Computed values

| compound | symmetry | system | functional | remark | atomic volume [Å3/atom] | expt. |
|---|---|---|---|---|---|---|
| Sr6AsN | #12 | - | CHGNet 0.3.0 (machine-learned potential) | - | 40.7 | - |
| Nb2MoAl9 | Fmmm | - | HSE | - | 15.4 | - |
| BaMgGa3 | #22 | - | GGA-PBEsol | doubtful: it relaxed to a cell whose proportions differ from the given one's by over 8% | 23.0 | - |
| BaCa2O3 | Immm | - | AM05 | - | 16.3 | - |
| CsBrCl2 | R-3m | - | r²SCAN | - | 33.6 | - |
| Si6GeC5 | #157 | - | PET-OMat-S (machine-learned potential) | - | 11.9 | - |
| LuInC3N6 | R3c | - | GGA-PBEsol | - | 14.6 | - |
| TiCu2Sb | P4/mmm | - | r²SCAN | - | 15.3 | - |
| NbRuBi | #216 | - | r²SCAN | - | 20.6 | - |
| WInO4 | #14 | - | HSE | - | 12.0 | - |
| CuHg2InSe4 | #82 | - | SevenNet-l3i5 (machine-learned potential) | - | 28.0 | - |
| Cd2SnSiAs4 | #82 | - | PET-OMAD-S (machine-learned potential) | - | 25.8 | - |
| Ba2ScO3F | #129 | under uniaxial strain of -2.4% in the [001] direction | r2SCAN+SOC | - | 16.6 | - |
| TaZrC2 | #59 | - | GGA-PBEsol | - | 11.8 | - |
| foordite (tin niobate) | - | - | r²SCAN | - | 13.0 | volume = 12.87 Å³/atom (diffraction) |
| Rb2YScS4 | #10 | - | optB88-vdW | - | 25.7 | - |
| Mo2STe3 | #164 | - | r2SCAN+rVV10 | - | 23.6 | - |
| C4O6 | #14 | at 2 GPa | rVV10 | - | 10.2 | - |
| Au3AgZn4 | #166 | at 5 GPa | r²SCAN | - | 15.0 | - |
| MoWGe2Si2 | #12 | - | GGA-PBEsol | - | 14.1 | - |
| Ba2Sb2O5 | #14 | - | GGA-PBEsol | - | 17.4 | - |
| A15 Mo3Ge | - | - | DFT-LDA | - | 14.5 | - |
| titanium digermanide (TiGe2) | #180 | - | SevenNet-l3i5 (machine-learned potential) | - | 16.2 | TiGe2 (Fddd): volume = 15.97 Å³/atom (diffraction) |
| YAu2Al | #225 | - | r²SCAN | - | 19.6 | - |
| C3Ge2Si | #156 | - | GGA-PBEsol | - | 11.4 | - |
| CdMgO2 | #194 | - | r²SCAN | - | 15.8 | - |
| gold (Au) | - | -1.5% biaxial strain parallel to (111) | DFT-LDA | - | 16.5 | unstrained Au (Fm-3m): volume = 16.88 Å³/atom (293 K, diffraction) |
| GeSi9C2 | Pmm2 | +1.6% uniaxial strain along [100] | GGA-PBEsol | - | 16.5 | - |
| Sn2Pb3Se2Te3 | #160 | under uniaxial strain of -0.8% in the [1-100] direction | MACE-MPA-0 (machine-learned potential) | - | 32.2 | - |
| Ge4Si3C | #6 | - | GGA-PBEsol | - | 18.5 | - |
| Mo2ZrN | #65 | - | GGA-PBEsol | - | 14.4 | - |
| Mg2Sn2SSe3 | #25 | - | MACE-MPA-0 (machine-learned potential) | - | 24.1 | - |